ZnBiCl [Cmcm] | rVV10 | volume 29.4 Å³/atom
SnGe2 [P-3m1], +1% biaxial strain in the (0001) plane | BEEF-vdW | volume 29.1 Å³/atom
α-quartz GeO2 [P3121], -0.8% uniaxial strain along [1-100] | r²SCAN | volume 13.5 Å³/atom [measured: unstrained GeO2 (P3121): volume = 13.54 Å³/atom (298 K, diffraction)]
CuNbO3 [#12], +2.4% (001) biaxial strain | GGA-PBEsol | volume 14.4 Å³/atom [measured: unstrained CuNbO3 (C2/m): volume = 13.54 Å³/atom (diffraction)]
Ca3AsBr3 [Pm-3m] | r²SCAN | volume 29.7 Å³/atom
IrRhZnSn [#216] | PET-MAD-S 1.6 (machine-learned potential) | volume 15.0 Å³/atom
beta-Ga2O3 [C2/m], +3% biaxial strain in the (010) plane | rVV10 | volume 11.6 Å³/atom [measured: unstrained Ga2O3 (C2/m): volume = 10.44 Å³/atom (273 K, diffraction)]
Mg2ScZrAu2Cu2 [#115] | r²SCAN | volume 17.4 Å³/atom
K2BaTa2O7 [#139], pressurized to 16 GPa | r2SCAN+SOC | volume 13.2 Å³/atom
Rb2PdF3Br [#38] | SevenNet-l3i5 (machine-learned potential) | volume 24.4 Å³/atom
PbReF6 [R-3] | r²SCAN (remark: doubtful: it relaxed to a cell whose proportions differ from the given one's by over 8%) | volume 16.6 Å³/atom
Nb7Au [P4/mmm], at 8 GPa | optB88-vdW | volume 17.4 Å³/atom